DFT results

Cu4Hg2SiGeS8 (space group #6) / PBEsol / volume 19.1 Å³ per atom
CdZn3Se2Te2 (space group #160), +0.75% uniaxial deformation along [11-20] / PET-OMat-S (machine-learned potential) / volume 28.3 Å³ per atom
Cu3Au-type TiIr3 / vdW-DF-C09 / volume 14.1 Å³ per atom; vs experimental value: volume 14.36 Å³/atom (diffraction)
MoN (space group P63/mmc), +0.5% uniaxial strain along [0001] / MACE-MPA-0 (machine-learned potential) / volume 10.0 Å³ per atom; vs experimental value: unstrained MoN (P63mc): volume 10.01 Å³/atom (diffraction)